First-principles data

Q: What does HSE give for WMo3 (Immm) (remark: without LO-TO splitting)?
A: The highest-frequency Γ mode without LO–TO splitting is 280 cm^-1.

Q: What does PET-OMat-S (machine-learned potential) give for CSi$_{7}$ (Amm2, #38) (remark: without LO-TO splitting)?
A: The highest-frequency Γ mode without LO–TO splitting is 629 cm^-1.

Task: estimate the GGA-PBEsol result for Al$_{2}$Ca$_{2}$Cd$_{3}$Ga$_{2}$Zn (C2, #5) (+2.25% shear deformation between [001] and [010]) (remark: without LO-TO splitting).
Answer: highest-frequency Γ mode without LO–TO splitting 266 cm^-1

Q: What does HSE give for Cs$_{3}$Li$_{3}$Sb$_{2}$ (R$\bar{3}$m, #166) (remark: without LO-TO splitting)?
A: The highest-frequency Γ mode without LO–TO splitting is 448 cm^-1.

Task: estimate the EAM (force field) result for AuCuNi$_{2}$ (P4/mmm, #123) (remark: without LO-TO splitting).
Answer: highest-frequency Γ mode without LO–TO splitting 244 cm^-1

Q: What does SevenNet-l3i5 (machine-learned potential) give for NbCr2C2 (R-3m) (+1.5% uniaxial strain along [1-100], other dimensions held) (remark: without LO-TO splitting)?
A: The highest-frequency Γ mode without LO–TO splitting is 676 cm^-1.

Q: What does GGA-PBEsol give for CdMg$_{2}$Se$_{4}$Zn (Cm, #8) (under biaxial strain of +3% in the (010) plane) (remark: without LO-TO splitting)?
A: The highest-frequency Γ mode without LO–TO splitting is 280 cm^-1.

Task: estimate the PET-MAD-S 1.6 (machine-learned potential) result for HgPb$_{3}$Se$_{2}$Te$_{2}$ (R3m, #160) (remark: without LO-TO splitting).
Answer: highest-frequency Γ mode without LO–TO splitting 137 cm^-1

Q: What does GGA-PBEsol give for As$_{4}$BeCdGe$_{2}$ (I$\bar{4}$, #82) (remark: without LO-TO splitting)?
A: The highest-frequency Γ mode without LO–TO splitting is 481 cm^-1.

Task: estimate the MACE-MPA-0 (machine-learned potential) result for AgPd$_{10}$Zn (C2/m, #12) (remark: without LO-TO splitting).
Answer: highest-frequency Γ mode without LO–TO splitting 201 cm^-1

Task: estimate the GGA-PBEsol result for AuBaCuGe$_{2}$ (I$\bar{4}$m2, #119) (remark: without LO-TO splitting).
Answer: highest-frequency Γ mode without LO–TO splitting 191 cm^-1

Q: What does r²SCAN give for MgAl2O4 spinel (Fd-3m) (+1.6% uniaxial strain along [110]) (remark: without LO-TO splitting)?
A: The highest-frequency Γ mode without LO–TO splitting is 769 cm^-1.
Experiment gives unstrained MgAl2O4 (cubic spinel, Fd-3m) a highest zone-centre phonon of 782 cm⁻¹ (single crystal, Raman spectroscopy).

Task: estimate the HSE result for Cd$_{3}$MgS$_{3}$Te (Pmn2$_{1}$, #31) (remark: without LO-TO splitting).
Answer: highest-frequency Γ mode without LO–TO splitting 335 cm^-1

Task: estimate the GGA-PBEsol result for GaHfIrMg (F$\bar{4}$3m, #216) (remark: without LO-TO splitting).
Answer: highest-frequency Γ mode without LO–TO splitting 283 cm^-1

Task: estimate the GGA-PBEsol result for CdGaZr$_{4}$ (I422, #97) (-2% strain applied along the [110] axis) (remark: without LO-TO splitting).
Answer: highest-frequency Γ mode without LO–TO splitting 247 cm^-1

Task: estimate the GGA-PBEsol result for LaPtGe3 (I4mm) (+1.5% uniaxial strain along [001]) (remark: without LO-TO splitting).
Answer: highest-frequency Γ mode without LO–TO splitting 235 cm^-1

Q: What does HSE give for Pd2B (Pnnm) (+1% uniaxial strain along [001]) (remark: without LO-TO splitting)?
A: The highest-frequency Γ mode without LO–TO splitting is 569 cm^-1.

Task: estimate the GGA-PBEsol result for Ba5S4Se (C2/m) (remark: without LO-TO splitting).
Answer: highest-frequency Γ mode without LO–TO splitting 211 cm^-1

Q: What does r²SCAN give for Hg$_{2}$Mg$_{2}$SSe$_{3}$ (P3m1, #156) (under biaxial strain of -1% in the (10$\bar{1}$0) plane) (remark: without LO-TO splitting)?
A: The highest-frequency Γ mode without LO–TO splitting is 351 cm^-1.

Task: estimate the r²SCAN result for AgAlCuIr (F$\bar{4}$3m, #216) (same cell size and shape as IrPdCuAl) (remark: without LO-TO splitting).
Answer: highest-frequency Γ mode without LO–TO splitting 308 cm^-1

Task: estimate the MACE-MPA-0 (machine-learned potential) result for Ti3N (Cmmm) (remark: without LO-TO splitting).
Answer: highest-frequency Γ mode without LO–TO splitting 488 cm^-1

Task: estimate the PET-OMat-S (machine-learned potential) result for Al$_{3}$AsBi$_{3}$In (Amm2, #38) (same cell size and shape as InAl$_{3}$AsSb$_{3}$) (remark: without LO-TO splitting).
Answer: highest-frequency Γ mode without LO–TO splitting 336 cm^-1

Task: estimate the LDA result for BiAsSe (C2/m) (at 1.5 GPa) (remark: without LO-TO splitting).
Answer: highest-frequency Γ mode without LO–TO splitting 207 cm^-1

Task: estimate the GGA-PBEsol result for Ca3WO6 (P21/c) (+1.2% biaxial strain in the (100) plane) (remark: without LO-TO splitting).
Answer: highest-frequency Γ mode without LO–TO splitting 787 cm^-1
Measurements on unstrained Ca3WO6 (P21/c) find a highest zone-centre phonon of 811 cm⁻¹ (powder, Raman).